| crystal | space group | system | observed | functional | remark | result |
|---|---|---|---|---|---|---|
| CdS | R3m | +1.5% uniaxial strain along [1-100] | unstrained CdS (F-43m): volume 24.81 Å³/atom (diffraction) | r²SCAN | - | atomic volume 25.6 Å3/atom |
| carbon ditelluride | Pbcn | +1.6% (001) biaxial strain, out-of-plane dimension fixed | - | rVV10 | - | E(ε) − E(0) 1.182 meV per atom; average in-plane stress (σ_xx + σ_yy)/2 (tensile > 0) 0.335 GPa |
| ordered Cd0.5Hg0.5Se0.875Te0.125 | Pmm2 | - | - | SOGGA | doubtful: it includes the strain energy of another functional's geometry | enthalpy of formation -0.32 eV atom⁻¹ |
| Cd3PbSe2Te2 | Fmm2 | - | - | WC | - | computed direct gap E_g,dir 1.343 eV |
| ordered Mg0.4Hg0.6S | I-4m2 | - | - | r²SCAN | - | strong-absorption edge at α = 10 × 10⁴ cm⁻¹ 2.498 eV; reflectance at 589 nm 21.16 %; refractive index at 589 nm 2.663; optical constant k at λ = 589 nm 0.306; refractive index at 193 nm 2.639; optical constant k at λ = 193 nm 1.104 |
| ordered Hf0.25Zr0.25Ti0.5PdCuGa | I-42m | - | - | r²SCAN | - | ρ 9.238 g/cc; mean nearest-neighbor separation 2.650 Å; length of lattice vector a 6.103 Å; unit-cell edge length c 12.78 Å; d_avg (Ga site to first-shell neighbours) 2.799 Å |
| Rb2MnBr4 (rubidium manganese bromide) | Fmmm | under uniaxial strain of +1% in the [001] direction | - | r²SCAN | - | distance from Br to its farthest first-shell neighbor 2.692 Å; average transverse strain -0.258 % |
| CLu2N2O2 | P6_3/mmc | fixed In2CN2O2 cell | - | GGA-PBEsol | - | B_0 163 GPa |
| ordered RbPbAs0.5P0.5 | R3m | fixed Cs2Pb2AsP cell | - | GGA-PBEsol | - | electron effective mass 0.53 m_e |
| NiSiP2 | P-4m2 | C222 order | - | WC | doubtful: it includes the strain energy of another functional's geometry | total energy with respect to the P-4m2-ordered phase 0.014 meV per atom |
| intermetallic PtNi6Cu | P4/mmm | - | - | MACE-MPA-0 (machine-learned potential) | - | Hill shear modulus 89.04 GPa; Young's modulus (Voigt–Reuss–Hill average) 232.2 GPa; stiffness matrix element C11 272.5 GPa; stiffness matrix element C12 159.5 GPa; stiffness matrix element C13 162.4 GPa; stiffness matrix element C33 263.7 GPa |
| intermetallic Pt5Ag | P-62m | - | - | r²SCAN | without LO-TO splitting | highest phonon wavenumber at q = 0 (without LO–TO splitting) 179 cm-1 |
| Cd3Pb2SSe3Te | Cm | - | - | PET-OMat-S (machine-learned potential) | without LO-TO splitting | highest phonon wavenumber at q = 0 (without LO–TO splitting) 252 cm-1 |
| Pt3ZnPbSb (platinum zinc lead antimonide) | Cm | - | - | HSE | doubtful: it includes the strain energy of another functional's geometry | enthalpy of formation -0.49 eV atom⁻¹ |
| EuZnSbF | P4/nmm | - | - | PBEsol+SOC | - | average DOS within approximately ±0.2 eV of the Fermi level 1.133 states/eV per atom; largest single-site spin moment (m_max) 6.576 μB; largest absolute orbital contribution to an atom's magnetic moment 0.208 μB |
| intermetallic LaLi3Al2 | P6/mmm | under uniaxial strain of +1% in the [11-20] direction | - | HSE | - | atomic volume 20.8 Å3/atom |
| CoB2SnO6 | R-3 | - | - | HLE16 | - | largest single-site spin moment (m_max) 2.655 μB |
| intermetallic TiCoNiAl | P4_222 | - | - | HSE | - | enthalpy of formation -0.38 eV atom⁻¹ |
| In2MgN4Si | I-42m | +2.4% equibiaxial strain in (001) | - | MS0 | - | hole conductivity effective mass (directional harmonic mean) 0.857 m_e |
| Ge3S2Te4 | P3m1 | -0.5% equibiaxial strain in (0001) | - | rev-vdW-DF2 | - | average DOS within approximately ±0.2 eV of the Fermi level 0.730 states/eV per atom; E(ε) − E(0) 0.441 meV per atom; average in-plane stress (σ_xx + σ_yy)/2 (tensile > 0) -0.538 GPa |
| intermetallic Y3ScPt4Ag4 | Cm | under uniaxial strain of +3.6% in the [100] direction | - | rMS-RPBEl | - | average DOS within approximately ±0.4 eV of the Fermi level 0.459 states/eV per atom |
| sulfur dioxide | Aea2 | - | - | GLLB-SC | - | electron effective mass 3.13 m_e |
| ScBiSe3 (scandium bismuth selenide) | P2_1/m | - | - | LDA | - | hole conductivity effective mass (directional harmonic mean) 0.420 m_e |
| NpPt2Ge2 | I4/mmm | - | - | LDA+SOC | not the ground state | magnetization M 0.66 μ_B/atom |